Simulation summary

formula  space group  system  observed  functional  remark  volume [Å³ per atom]
Co$_2$FeSn  P4/mmm  -  -  HSE06  -  14
Hf3TiPd2  P4mm  -  -  mBEEF  -  18
LiIn$_2$SbS$_2$  I$\bar{4}$m2  -  -  vdW-DF-cx  -  27
MoSi2-type Ti$_2$Pd  I4/mmm  -0.75% biaxial strain in the (110) plane  unstrained Ti2Pd (I4/mmm): volume 16.00 Å³/atom (diffraction)  PBEsol  -  15
Mg$_6$Te$_5$S  P31m  -  -  PET-OMat-S (machine-learned potential)  -  32
SnGe8Pb3  Pmm2  at 1.5 GPa  -  r2SCAN  -  27
VFe$_2$  I4/mmm  -  -  BLYP  doubtful  12
InAl$_3$P$_2$As$_2$  Amm2  -  -  MS0  -  23
Y$_2$C$_3$N$_6$  C2/m  +1.2% biaxial strain in the (001) plane  -  HSE06  -  13
Ti$_4$C$_2$GeZn  P$\bar{6}$m2  -  -  PBEsol  -  13
CGe$_6$Si  P3m1  -  -  PET-MAD-S 1.6 (machine-learned potential)  -  20
BaSrAg$_2$Sb$_2$  P$\bar{3}$m1  -  -  r2SCAN  -  30
Cs$_2$BaSrCl$_6$  P4/m  -  -  r2SCAN  -  38
Nb  Fddd  -  Nb (Im-3m): volume 18.56 Å³/atom (diffraction)  GFN1-xTB (tight binding)  doubtful: it relaxed to a cell whose proportions differ from the given one's by over 8%  20
Sn$_6$STe$_5$  C2/m  -  -  PBEsol  -  30
TiPtZn  P4mm  -  -  r2SCAN+rVV10  -  15
TaOI$_2$  C2/m  -  volume 26.61 Å³/atom (293 K, diffraction)  rVV10  -  27
CsCdTlCl$_6$  P312  +0.75% biaxial strain in the (0001) plane  -  MACE-MPA-0 (machine-learned potential)  -  37
In4PAs3  Pm  -  -  optPBE-vdW  -  29
Ti$_2$VMo$_2$  R$\bar{3}$m  -  -  HSE06  -  15
Sn$_2$Pb$_3$GeTe$_6$  P1  -  -  HSE06  -  33
Ga$_2$AlN$_3$  P6$_3$mc  -  -  PBEsol  -  11
Ti$_5$InAl$_4$  P4/mmm  -  -  r2SCAN  -  17
MgCdZn$_2$Se$_2$S$_2$  C2  -  -  PBEsol  -  23
AlBNP  Pmm2  -  -  r2SCAN-L  -  11
Ti$_2$NbAu  Fm$\bar{3}$m  -  -  SevenNet-0 (machine-learned potential)  -  17
chalcostibite CuSbS$_2$  -  -  volume 20.69 Å³/atom (diffraction)  r2SCAN+rVV10  -  21
Zr$_2$CoSi$_2$  Immm  -  -  r2SCAN+rVV10  -  16
orthorhombic OsB$_2$  Pmmn  -  volume 9.18 Å³/atom (diffraction)  AM05  -  9
Si$_3$Ge  C2/m  -  -  PET-MAD-S 1.6 (machine-learned potential)  -  21
MgCdZn$_2$S$_4$  R3m  -  -  LDA  -  21
Bi$_4$SeTe$_5$  C2/m  -  -  r2SCAN+D4  -  34